First-principles data

Compound, Symmetry, lab value, Functional, Result
Cd1 F6 Fr2 K1, Fm-3m, -, DFT-r2SCAN, volume magnetization μ_0M 0.057 T; spin polarisation at the Fermi level -100 %
F6 Ni1 Pu1, R-3, -, r2SCAN+U, volume magnetization μ_0M 0.20 T
Ca2 O6 Tc1 Y1, P21/c, -, DFT-r2SCAN, volume magnetization μ_0M 0.18 T
Mn1 Pd1 Pt1 Sc1, F-43m, -, DFT-r2SCAN, volume magnetization μ_0M 0.82 T; spin polarisation at the Fermi level -7 %
Rb2VO(P2O7), Pnma, -, r2SCAN+U, volume magnetization μ_0M 0.054 T
La12Co6Al, Im-3, -, DFT-r2SCAN, volume magnetization μ_0M 0.016 T; spin polarisation at the Fermi level -8 %
F6 Li1 Sr1 V1, P312, -, r2SCAN+U, volume magnetization μ_0M 0.19 T
Cl6 Np1 Tl3, P21/c, -, r2SCAN+rVV10, volume magnetization μ_0M 0.15 T
Ni2 S3 V1, P21/m, -, r2SCAN+rVV10, volume magnetization μ_0M 0.024 T; spin polarisation at the Fermi level -17 %
Al1 Bi2 Mg1 O6, P21/c, -, DFT-r2SCAN, volume magnetization μ_0M 0.060 T; spin polarisation at the Fermi level -13 %
Cr1 Fe3 O24 P6 Sn2, R3, -, r2SCAN+U, volume magnetization μ_0M 0.051 T
In1 Pd1 Sr4, C2/c, -, DFT-r2SCAN, volume magnetization μ_0M 0.023 T; spin polarisation at the Fermi level 11 %
Ni1 V5, Cmmm, -, DFT-r2SCAN, volume magnetization μ_0M 0.028 T; spin polarisation at the Fermi level 8 %
La2 Mg1 O8 Ru1 Sr2, P4/mmm, -, DFT-r2SCAN, volume magnetization μ_0M 0.010 T; spin polarisation at the Fermi level -50 %
Fe1 Mn1 Ni1 Sn1, F-43m, "Fe1 Mn1 Ni1 Sn1 (alloy, disordered quaternary Heusler, F-43m): saturation moment per atom = 1.045 μB (magnetisation)", DFT-r2SCAN, volume magnetization μ_0M 0.99 T; spin polarisation at the Fermi level 41 %
Co1 Cr1 Ni14, Amm2, -, DFT-r2SCAN, volume magnetization μ_0M 0.97 T; spin polarisation at the Fermi level -55 %
Mg2 S8 Ti1 Y3, R-3m, -, DFT-r2SCAN, volume magnetization μ_0M 0.035 T
Ni9Pt2Cu, P4/mmm, -, DFT-r2SCAN, volume magnetization μ_0M 0.63 T; spin polarisation at the Fermi level -72 %
C2 Cu1 K2 O6, Fdd2, -, r2SCAN+U, volume magnetization μ_0M 0.076 T
Ca2 Eu1 O6 Ta1, Pc, -, DFT-r2SCAN, volume magnetization μ_0M 0.53 T
AlReCl8, Cmcm, -, r2SCAN+rVV10, volume magnetization μ_0M 0.090 T
F6 Gd1 Na1 Tl2, I4/m, -, DFT-r2SCAN, volume magnetization μ_0M 0.47 T
Fe5 Si4 V1, P4/mmm, -, DFT-r2SCAN, volume magnetization μ_0M 0.058 T; spin polarisation at the Fermi level 14 %
Ni3FeS4, P-43m, -, DFT-r2SCAN, volume magnetization μ_0M 0.012 T; spin polarisation at the Fermi level 69 %
Cr1 Pt9 V2, P4/mmm, -, DFT-r2SCAN, volume magnetization μ_0M 0.36 T; spin polarisation at the Fermi level 51 %
Mg1 Ni4 Yb1, F-43m, -, DFT-r2SCAN, volume magnetization μ_0M 0.20 T; spin polarisation at the Fermi level -72 %
Mn1 Ni5, Amm2, -, DFT-r2SCAN, volume magnetization μ_0M 1.27 T; spin polarisation at the Fermi level -67 %
Cr1 Ta1 Zn1, R-3m, -, DFT-r2SCAN, volume magnetization μ_0M 0.12 T; spin polarisation at the Fermi level -25 %
Ag1 La3 Zn1, Cmcm, -, DFT-r2SCAN, volume magnetization μ_0M 0.028 T; spin polarisation at the Fermi level 11 %
Ce3 Cs4 Pu1 Se8, R-3m, -, r2SCAN+rVV10, volume magnetization μ_0M 0.13 T
BaNiMo2O8, R-3, -, r2SCAN+U, volume magnetization μ_0M 0.14 T
SrSc3(BO3)4, R32, -, DFT-r2SCAN, volume magnetization μ_0M 0.052 T; spin polarisation at the Fermi level -97 %